DFT results

Calculations on LuPd in Cmcm with AM05 yield a mean atomic volume of 20 Å³/atom. When LuPd (Pm-3m) is measured, the volume is 19.91 Å³/atom (diffraction).
Calculations on Ca$_3$LaPd$_2$Zn$_4$ in C2 with PET-OMAD-S (machine-learned potential) yield a transverse wave speed c$_T$ in a polycrystalline solid of 1.992 km/s and an elastic Debye temperature θ$_D$ of 239.0 K.
Calculations on Cd$_2$HgSTe$_2$ in I$\bar{4}$m2 with Stillinger-Weber (force field) yield a stiffness matrix element C44 of 25.60 GPa, a Poisson's ratio (Voigt–Reuss–Hill average) of 0.302, an aggregate compressional wave velocity V$_P$ of 3.421 km/s, a transverse wave speed c$_T$ in a polycrystalline solid of 1.823 km/s and an elastic Debye temperature θ$_D$ of 193.8 K.
Calculations on NbTiZn$_6$ in P4/mmm with DFT (r2SCAN) yield a crystal density of 7.519 g/cm^3, an average nearest-neighbor distance of 2.742 angstrom, an a-axis length of 3.891 angstrom, a lattice parameter c of 7.774 angstrom and a mean bond length between the Ti site and its 12 nearest neighbours of 2.743 angstrom.
Calculations on MgO$_3$V in Cmcm ([001] axis strained uniaxially by -3%) with HISS yield a magnetic moment of 0.2 μ_B/atom.
With RPA@r²SCAN, we obtain for Na2AgPO4 in I-42m an E$_{form}$ of -2.0 eV per atom.
With hybrid DFT (HSE06), we obtain for Fr2SnCl4 in I4/mmm a calculated energy gap of 2.3 eV.
Calculations on CuLa$_2$N$_2$ in I4/mmm with DFT (PBEsol) yield a mean atomic volume of 17 Å³/atom.
With DFT-LDA, we obtain for AgBaBrI$_5$ in P1 (remark: doubtful: it includes the strain energy of another functional's geometry) an E$_{form}$ of -1.1 eV per atom.
With DFT (PBEsol), we obtain for Sr4PoS3 in Pm-3m an average electron effective mass of 0.37 m_e.
Calculations on NaCl-type BrNa (pressure: 3 GPa) with GW (G₀W₀@PBEsol) yield a calculated minimum direct band gap of 7.032 eV. Experiment gives BrNa (NaCl structure, Fm-3m) at ambient pressure a band gap of 7.5 eV (approximate value).
Calculations on GaIO$_6$Pb in P312 (under biaxial strain of +1% in the (0001) plane, other dimensions fixed) with GW (G₀W₀@HSE06) yield a calculated minimum direct band gap of 4.729 eV.